{"compound": "trigonal W2CrRbO8", "space_group": "P-3m1", "method": "PBE+U", "cell volume per atom [Å³ per atom]": 18.9}
{"compound": "orthorhombic GaAg6Sb", "space_group": "Pmm2", "method": "rSCAN", "average DOS within approximately ±0.2 eV of the Fermi level [states/eV per atom]": 0.273}
{"compound": "SnSi5C4Ge2", "space_group": "P3m1", "method": "PBE", "average DOS within approximately ±0.4 eV of the Fermi level [states/eV per atom]": 0.165}
{"compound": "cubic Be2Si", "space_group": "Fm-3m", "system": "-1% biaxial strain in the (001) plane", "method": "r²SCAN", "cell volume per atom [Å³ per atom]": 12.2}
{"compound": "CoS", "space_group": "P4/nmm", "method": "LDA (VWN)", "average DOS within approximately ±0.2 eV of the Fermi level [states/eV per atom]": 1.072, "⟨vF⟩ [10⁵ m/s]": 2.455, "spin polarization near EF [%]": 7.69, "maximum spin magnetic moment on a single atom [μ_B]": 0.122}
{"compound": "rhombohedral Sb2SSeTe", "space_group": "R3m", "system": "+0.75% biaxial strain in the (0001) plane", "method": "r2SCAN+D3(BJ)", "computed lowest direct bandgap [eV]": 0.601}
{"compound": "CuInO2", "space_group": "P4mm", "method": "PBEsol", "average DOS within approximately ±0.2 eV of the Fermi level [states/eV per atom]": 0.356, "⟨vF⟩ [10⁵ m/s]": 4.993}
{"compound": "perovskite-type Rh3LaB", "system": "+0.75% uniaxial strain along [001]", "method": "revPBE", "cell volume per atom [Å³ per atom]": 16.1, "measured": "unstrained Rh3LaB (Pm-3m): volume = 15.42 Å³/atom (diffraction)"}
{"compound": "monoclinic SnRu2SeS2", "space_group": "Pc", "system": "+3% uniaxial strain along [010]", "method": "PBEsol", "cell volume per atom [Å³ per atom]": 17.7}
{"compound": "FeCoPdNi", "space_group": "Pmmm", "method": "EAM (force field)", "cell volume per atom [Å³ per atom]": 12.3}
{"compound": "orthorhombic Ti2ZrHfN4", "space_group": "Pmmm", "system": "+0.8% biaxial strain in the (010) plane", "method": "MACE-MPA-0 (machine-learned potential)", "remark": "without LO-TO splitting", "highest-frequency Γ mode without LO–TO splitting [cm-1]": 555}
{"compound": "tetragonal NaRbH2", "space_group": "P4/mmm", "method": "PBE", "heat of formation [eV atom⁻¹]": -0.08}